DFT results

Compound, Space group, Case, Method, Result, expt.
C₅H₄N₂O₂, "Pnma, orthorhombic", -, r2SCAN+rVV10, mean Bader charge (C) 0.80 e; mean Bader charge (H) 0.27 e; mean Bader charge (O) -1.24 e; mean Bader charge (N) -1.28 e, -
Zr₃As₂, "Pnma, orthorhombic", -, r²SCAN, colour CIELAB (L*) 73; colour CIELAB (a*) 3; colour CIELAB (b*) 4; colour CIELAB (C*) 5, -
Y₅Ru₄Cu, "P4/mmm, tetragonal", -, r²SCAN, interband ε2 (0.5 eV) 75; interband ε2 (0.75 eV) 34; interband ε2 (1 eV) 19; interband ε2 (1.25 eV) 17; interband ε2 (1.5 eV) 14; interband ε2 (2 eV) 14, -
C14H20N2O3S, P-1, -, r2SCAN+rVV10, volume 8.9 Å³ per atom, -
Sc₃PtAl₃Sn₂, "P-62m, hexagonal", Mössbauer signal from 119Sn nuclei, r²SCAN, isomer shift against CaSnO3 or SnO2 (Sn) 1.69 mm/s; quadrupole splitting (Sn) 0.94 mm/s; field gradient Vzz (Sn) -11.3 ×10²¹ V/m²; field gradient's asymmetry (Sn) 0.00, -
Co2Sn3Se3, R-3, -, r²SCAN, elastic constant (C15) -1.0 GPa, -
V₅MnSi₂, "P-4m2, tetragonal", -, r²SCAN, magnetic moment 0.00 μB per atom, -
SrCuScSe₃, "P2₁/m, monoclinic", -, r²SCAN, "electrons per atom (filled shells, Cu 3d) 9.8; band centre from the valence band top (filled shells, Cu 3d) -2.21 eV; electrons per atom (filled shells, Sc 3d) 1.6; electrons per atom (filled shells, Se 4p) 5.0; band centre from the valence band top (filled shells, Se 4p) -3.16 eV", -
SrCu(SeO₃)₂, "C2/c, monoclinic", -, r²SCAN, bulk over shear modulus 2.21; longitudinal sound speed 4.29 km/s; transverse sound speed 2.28 km/s; mean sound speed 2.55 km/s; Debye temperature 306 K; minimum lattice thermal conductivity 0.80 W/(m K), -
Ba₂Eu₃Si₇, "P-62m, hexagonal", -, r²SCAN, "electrons per atom (filled shells, Ba 5p) 5.9; band centre from the Fermi level (filled shells, Ba 5p) -13.72 eV; electrons per atom (filled shells, Eu 5d) 1.9; band centre from the Fermi level (filled shells, Eu 5d) -2.93 eV; electrons per atom (filled shells, Eu 4f) 6.8; band centre from the Fermi level (filled shells, Eu 4f) -0.41 eV", -
C5NCl5, Pc, -, r2SCAN+rVV10 shifted to the HSE06 gap, onset of direct absorption at 1 per μm 4.42 eV; computed onset above band gap 0.08 eV; onset of direct absorption at 10 per μm 4.49 eV; direct absorption at 589 nm 0.00 per μm; efficiency of an ideal solar cell 0.5 μm thick by direct absorption 0.0 %, -
LaMg₄Ru, "Pmma, orthorhombic", -, r²SCAN, "electrons per atom (filled shells, La 5d) 2.7; band centre from the Fermi level (filled shells, La 5d) -1.80 eV; electrons per atom (filled shells, La 4f) 0.3; band centre from the Fermi level (filled shells, La 4f) -1.64 eV; electrons per atom (filled shells, Ru 4d) 7.9; band centre from the Fermi level (filled shells, Ru 4d) -2.00 eV", -
RbMgAlF₆, "Imma, orthorhombic", -, r²SCAN, distance to the next valence band 0.00 eV, -
Ca₃BiP, "P2/m, monoclinic", -, r2SCAN+rVV10, mean Bader charge (Ca) 1.39 e; mean Bader charge (Bi) -2.03 e; mean Bader charge (P) -2.14 e, -
Sr₂RhP, "R3m, rhombohedral", -, r2SCAN+rVV10, interband ε2 (0.5 eV) 60; interband ε2 (0.75 eV) 22; interband ε2 (1 eV) 20; interband ε2 (1.25 eV) 12; interband ε2 (1.5 eV) 7.1; interband ε2 (2 eV) 5.0, -
C₈H₁₀N₈O₂, "P2₁/c, monoclinic", -, r2SCAN+rVV10, nearest neighbours (H–O) 0.98 Å; nearest neighbours (H–N) 1.06 Å; nearest neighbours (C–H) 1.08 Å; nearest neighbours (N–N) 1.29 Å; nearest neighbours (C–N) 1.33 Å; nearest neighbours (C–C) 1.38 Å, -
Sr₃PbS₄, "Pmmm, orthorhombic", -, r2SCAN+rVV10, volume 27.0 Å³ per atom, -
SrIrGa2, R-3m, -, r²SCAN, "electrons per atom (filled shells, Ir 5d) 8.2; band centre from the Fermi level (filled shells, Ir 5d) -2.67 eV; electrons per atom (filled shells, Ga 4s) 1.2; band centre from the Fermi level (filled shells, Ga 4s) -6.78 eV; electrons per atom (filled shells, Ga 4p) 2.4; band centre from the Fermi level (filled shells, Ga 4p) -3.19 eV", -
K₄Sc₃PaS₈, "R-3m, rhombohedral", -, r²SCAN, site moments (Sc) 0.09 μB; site moments (Pa) 1.00 μB, -
ScPd₅Cu₂, "Pbam, orthorhombic", -, r²SCAN, states at the Fermi level per eV per atom of its element (Sc 3d) 0.17; states at the Fermi level per eV per atom of its element (Pd 4d) 0.18; states at the Fermi level per eV per atom of its element (Cu 3d) 0.074, -
Rb₂UTaS₆, "R-3m, rhombohedral", -, r2SCAN+rVV10, magnetic moment 0.00 μB per atom, -
La₄PdZn, "F-43m, cubic", -, r²SCAN, nearest neighbours (La–Pd) 2.98 Å; nearest neighbours (Zn–Zn) 3.02 Å; nearest neighbours (La–Zn) 3.46 Å, -
Sc₂Pd₆B, "R-3m, rhombohedral", -, r²SCAN, formation energy -0.81 eV per atom, -
SrCuSb, "P6₃/mmc, hexagonal", -, r2SCAN+rVV10, shear modulus 39.9 GPa; Young's modulus 96.6 GPa; Poisson ratio 0.21; density 5.89 g/cm³; hydrostatic bulk modulus 53.2 GPa; universal anisotropy index 0.34, "shear modulus 35 GPa (polycrystal, 99% dense, 295 K, sing-around ultrasonics), Young's modulus 85 GPa (polycrystal, 99% dense, 295 K, sing-around ultrasonics)"
CaAg₈Bi₃, "P3m1, trigonal", -, r²SCAN, reflectance (450 nm) 60 %; reflectance (550 nm) 62 %; reflectance (633 nm) 62 %; reflectance (650 nm) 61 %, -
CaLa₂P₂, "P4/mbm, tetragonal", -, r2SCAN+rVV10, reflectance (450 nm) 34 %; reflectance (550 nm) 32 %; reflectance (633 nm) 34 %; reflectance (650 nm) 34 %, -
β-berlinite (aluminium phosphate), -, -, r²SCAN, density 2.37 g/cm³, "AlPO4 (berlinite, P3121): density 2.64 g/cm³ (natural crystal)"
Rb2MnP2S6, P21/c, -, r2SCAN+rVV10, bulk over shear modulus 1.99; longitudinal sound speed 3.59 km/s; transverse sound speed 1.97 km/s; mean sound speed 2.20 km/s; Debye temperature 223 K; minimum lattice thermal conductivity 0.49 W/(m K), -
MnZr2TaO8, C2/m, -, r2SCAN+U, electron mass (along b) 0.69 m_e; electron mass (at 21° from the normal to the ab plane) 3.0 m_e; electron mass (at 21° from [10−1]) 24 m_e, -
Li₂SrNpF₈, "C2, monoclinic", -, r2SCAN+U, site moments (Np) 2.62 μB, -
BaLaAgTeS₂, "Cmcm, orthorhombic", -, r2SCAN+rVV10, gap slope with pressure 36.8 meV/GPa; computed gap slope with log volume -1.31 eV; computed least direct gap slope with log volume -1.48 eV; hydrostatic bulk modulus 35.5 GPa, -
Ac2TiVO6, P21/c, -, r2SCAN+U, hole mass (normal to the ab plane) 2.5 m_e; hole mass (along a) 5.0 m_e; hole mass (along b) 5.1 m_e, -